Simulation summary

Q: What does DFT-PBEsol give for BaEu4Cd (space group P4/mmm)?
A: The calculated density is 6.339 g/cm³, the average nearest-neighbor distance is 3.553 Å, the a is 3.899 Å, the lattice constant c is 14.78 Å and the average distance from the Cd site to its 12 nearest neighbors is 3.503 Å.

Q: What does r2SCANh give for Cd3Mg2STe4 (space group R3m)?
A: The calculated energy band gap is 1.43 eV.

Q: What does rSCAN give for B2 FeV ((001) in-plane biaxial strain of -1%) (remark: doubtful)?
A: The mean atomic volume is 12.4 Å³/atom.
Measurements on unstrained FeV (Pm-3m) find a volume of 12.32 Å³/atom (diffraction).

Task: estimate the N12-SX result for zinc-blende GaAs (uniaxially strained by +3.6% along [111]).
Answer: mean atomic volume 23.3 Å³/atom
As measured, unstrained GaAs (F-43m) has a volume of 22.59 Å³/atom (diffraction).

Task: estimate the DFT-r2SCAN result for Mn₂As₃P₅ (space group P1, no. 1) (remark: without LO-TO splitting).
Answer: maximum zone-center phonon frequency (no LO-TO splitting) 463 cm⁻¹

Task: estimate the DFT (LDA) result for α-TiAu.
Answer: lowest ω_opt(Γ) (< 0 if imaginary) 107.8 cm⁻¹

Q: What does DFT-HSE06 give for Si₂ZrTiO₈ (space group Imm2, no. 44)?
A: The mean atomic volume is 9.6 Å³/atom.

Q: What does vdW-DF2 give for moncheite (PtTe₂)?
A: The lowest ω_opt(Γ) (< 0 if imaginary) is 92.60 cm⁻¹.

Q: What does r2SCAN+SOC give for MnRuPdAl (space group F-43m, no. 216) (keeping the MnRuNiAl lattice)?
A: The magnetization M is 1.02 μB per atom.

Task: estimate the rev-vdW-DF2 result for Pb₂SnS₃ (space group Pmmn, no. 59).
Answer: mean atomic volume 26.7 Å³/atom

Q: What does PBEsol+SOC give for MnGaGe (space group P4/nmm, no. 129)?
A: The DOS near E_F (about ±0.2 eV) is 0.489 states/eV per atom, the max. atomic spin moment m_s is 2.333 μB and the highest atom-resolved orbital moment m_L in absolute value is 0.020 μB.
When it is measured, the ordered moment is 1.66 μB (Cu2Sb type, for Mn, M(I) site).

Task: estimate the r2SCAN+SOC result for L12 Pt₃Sn.
Answer: ΔE_f -0.35 eV per atom
Measurements on it find a formation enthalpy of -200 kJ/mol (give or take 0.022, at 298 K, by direct calorimetry).

Task: estimate the DFT-r2SCAN result for LaCu₂InO₄ (space group P-3m1, no. 164).
Answer: lowest ω_opt(Γ) (< 0 if imaginary) 30.16 cm⁻¹

Task: estimate the PBEsol+D3 result for chalcopyrite CuAlTe₂ (remark: without LO-TO splitting).
Answer: maximum zone-center phonon frequency (no LO-TO splitting) 334 cm⁻¹

Q: What does HISS give for InSc3Ag2 (space group P4/mmm)?
A: The calculated energy band gap is 0.00 eV.

Task: estimate the mBEEF result for Ti₆PtTe₂ (space group P-62m, no. 189).
Answer: DOS near E_F (about ±0.2 eV) 0.615 states/eV per atom

Task: estimate the MACE-MPA-0 (machine-learned potential) result for CoNi₃Mn₂ (space group P3m1, no. 156).
Answer: bulk modulus B 173 GPa

Task: estimate the OFR2 result for SnP (space group I4mm).
Answer: mean atomic volume 22.0 Å³/atom

Task: estimate the rev-vdW-DF2+SOC result for Mn2FeIn (space group F-43m) (remark: not the ground state).
Answer: DOS near E_F (about ±0.2 eV) 1.014 states/eV per atom, max. atomic spin moment m_s 2.898 μB and highest atom-resolved orbital moment m_L in absolute value 0.061 μB

Q: What does DFT-r2SCAN give for La₃LuAg₄O₄ (space group I4mm, no. 107)?
A: The DOS near E_F (about ±0.4 eV) is 0.218 states/eV per atom and the ω_max(Γ) of the simulation cell is 562.0 cm⁻¹.

Task: estimate the optPBE-vdW result for In₃AlP₂As₂ (space group Amm2, no. 38).
Answer: lowest ω_opt(Γ) (< 0 if imaginary) 45.15 cm⁻¹

Q: What does HSE12s give for MgZnIn (space group F-43m, no. 216)?
A: The DOS near E_F (about ±0.4 eV) is 0.327 states/eV per atom.

Task: estimate the DFT-PBEsol result for RbN₃ (space group R-3m, no. 166) (remark: doubtful).
Answer: hole effective mass (harmonic mean over directions) 2.163 m_0

Q: What does DFT-HSE06 give for La₂Ni₂Ga (space group Immm, no. 71) (keeping the Y₂Ni₂Ga lattice)?
A: The calculated energy band gap is 0.00 eV.

Q: What does DFT-PBEsol give for In5AlAs6 (space group P3m1)?
A: The lowest ω_opt(Γ) (< 0 if imaginary) is 27.94 cm⁻¹, the orientation-averaged phonon thermal conductivity at 300 K is 14.62 W m⁻¹ K⁻¹, the lattice thermal conductivity perpendicular to the c axis at 300 K is 16.15 W m⁻¹ K⁻¹ and the average lattice thermal conductivity of the isotopically pure crystal at 300 K is 14.63 W m⁻¹ K⁻¹.

Task: estimate the DFT-r2SCAN result for WTi₂S₂Se₄ (space group Cm, no. 8).
Answer: DOS near E_F (about ±0.2 eV) 0.358 states/eV per atom

Task: estimate the DFT-HSE06 result for Li₄OBr₂ (space group I4/mmm, no. 139) (+2.25% [110] uniaxial strain, lateral dimensions fixed).
Answer: average nearest-neighbor distance 2.156 Å, minimum distance from Li to its nearest neighbors 1.871 Å and longest Li–neighbour distance in the first coordination sphere 1.972 Å

Task: estimate the EAM (force field) result for TiPt₄Al (space group Cmmm, no. 65) ((001) biaxial strain, ε_∥ = +3%, ε_⊥ = 0) (remark: doubtful: it relaxed to a cell whose proportions differ from the given one's by over 8%; without LO-TO splitting).
Answer: maximum zone-center phonon frequency (no LO-TO splitting) 264 cm⁻¹

Task: estimate the DFT (LDA) result for Li₂MgZnBi₂ (space group P-4m2, no. 115) (keeping the Li₂MgZnSb₂ lattice) (remark: without LO-TO splitting).
Answer: maximum zone-center phonon frequency (no LO-TO splitting) 369 cm⁻¹

Q: What does PET-OMAD-S (machine-learned potential) give for CaS₂ (space group I4/mcm, no. 140)?
A: The mean atomic volume is 20.1 Å³/atom.

Task: estimate the PET-OMAD-S (machine-learned potential) result for rock-salt InN (space group Fm-3m) (-1.6% biaxial strain in the (110) plane) (remark: without LO-TO splitting).
Answer: maximum zone-center phonon frequency (no LO-TO splitting) 346 cm⁻¹
Measurements on InN (F-43m) find a highest zone-centre phonon of 457 cm⁻¹ (film, Raman scattering).

Task: estimate the DFT-r2SCAN result for NiAs-type MgTe (space group P6₃/mmc, no. 194) (remark: without LO-TO splitting).
Answer: maximum zone-center phonon frequency (no LO-TO splitting) 309 cm⁻¹